Simulation summary

Within PBEsol+DMFT, 2H-MoTe2 (under uniaxial strain of -1.5% in the [0001] direction) is found to have a largest lasting moment of a d shell in the paramagnet of 0.000 μB and a largest instantaneous moment of a d shell of 1.787 μB. Within HISS, Ti2Ag4Ni2B in I4/mmm is found to have a calculated band gap of 0.00 eV. Within DFT (PBEsol), In4GeS3 in I4/mmm, tetragonal (under uniaxial strain of -1% in the [100] direction) is found to have a volume of 21.5 Å³/atom. double perovskite TaAlSr2O6 (under uniaxial strain of -2.4% in the [001] direction) was studied in HSE06 hybrid DFT, where its lowest optical phonon at the zone centre (negative if imaginary) equals -37.06 cm⁻¹. GaAl2Ag3O6 in C2/m, monoclinic was studied in MACE-MPA-0 (machine-learned potential), where its transverse speed of sound in a polycrystal equals 3.177 km/s and its elastic Debye temperature equals 464.3 K. Within DFT (PBEsol), bcc W (under uniaxial strain of +0.5% in the [111] direction) is found to have a density of states within about 0.2 eV of the Fermi level of 0.462 states/eV per atom, a mean Fermi velocity of 8.203 10⁵ m/s, a Drude plasma energy (mean over directions) of 7.783 eV, a Drude plasma energy (in the basal plane) of 7.791 eV, a Drude plasma energy (along c) of 7.768 eV and a resistivity times mean free path, ρλ (mean over directions) of 7.926 10⁻¹⁶ Ω m². As measured, W (Im-3m) has a product of resistivity and mean free path of 10.1 10⁻¹⁶ Ω m² (film, by Fuchs' model, Fuchs-Sondheimer fit of resistivity against thickness). As measured, unstrained W (Im-3m) has a plasma energy of 6.41 eV (Drude fit by eye to infrared optical constants) and a plasma energy of 6.2 eV (295 K, Drude fit). Within r²SCAN-L, Cu2ZnPbSe4 in I-4 (at 6 GPa) is found to have a density of states within about 0.2 eV of the Fermi level of 0.220 states/eV per atom. Within r2SCAN meta-GGA, Ni2AuAg in Fm-3m is found to have a lowest optical phonon at the zone centre (negative if imaginary) of 134.2 cm⁻¹. Within HSE12s, B2 MnRh (same cell size and shape as RhGa) is found to have a net moment of 2.52 μB/atom. PbSn4SeTe4 in I4mm was studied in N12, where its energy of formation equals -0.28 eV/atom. Within N12, Cu3W in Pm-3m, cubic (remark: doubtful; without LO-TO splitting) is found to have a top optical phonon of 180 cm-1. BeCd4S4Se in R3m, rhombohedral was studied in HSE06 hybrid DFT, where its calculated band gap equals 1.88 eV. Within MACE-MPA-0 (machine-learned potential), hexagonal FeGe in P6/mmm (+1.5% biaxial strain in the (10-10) plane) is found to have a volume of 14.5 Å³/atom. As measured, unstrained FeGe (P213) has a volume of 12.89 Å³/atom (diffraction). Within DFT (PBEsol), RbHS in Cmcm, orthorhombic (+2% biaxial strain in (001), no Poisson relaxation) (remark: without LO-TO splitting) is found to have a top optical phonon of 2543 cm-1. Within DFT-LDA, VWTiRu in F-43m is found to have a volume of 13.9 Å³/atom. Within r2SCAN meta-GGA, Ti6C in Cmmm, orthorhombic (same cell size and shape as Ti6O) is found to have a density of states within about 0.2 eV of the Fermi level of 0.735 states/eV per atom. Within DFT-LDA, C2I4S2 in P2_1/c, monoclinic is found to have a hole mass (harmonic mean over directions) of 0.596 m_e. InAgScY in F-43m, cubic was studied in DFT-LDA, where its calculated band gap equals 0.00 eV. Within DFT (PBEsol), Ir3Ru in Pmmm, orthorhombic is found to have a bulk modulus of 382 GPa. In experiments on Ir0.75Ru0.25 (alloy, Fm-3m), the bulk modulus is 332 GPa (X-ray diffraction in a diamond anvil cell). Within DFT (PBEsol), BiSc2NaO6 in R3, rhombohedral (under 16 GPa pressure) is found to have a lowest optical phonon at the zone centre (negative if imaginary) of 163.8 cm⁻¹. HfGe2 in Fddd, orthorhombic was studied in DFT-LDA, where its density of states within about 0.2 eV of the Fermi level equals 0.335 states/eV per atom. CaTiCu2 in P4/mmm was studied in r2SCAN meta-GGA, where its net moment equals 0.16 μB/atom. chalcopyrite GaCuS2 (under biaxial strain of -1.5% in the (001) plane) was studied in DFT (PBEsol), where its volume equals 18.0 Å³/atom. In the lab, unstrained GaCuS2 (I-42d) shows a volume of 18.72 Å³/atom (diffraction). Au3Ca2 in P-3m1, trigonal was studied in HISS, where its volume equals 25.8 Å³/atom.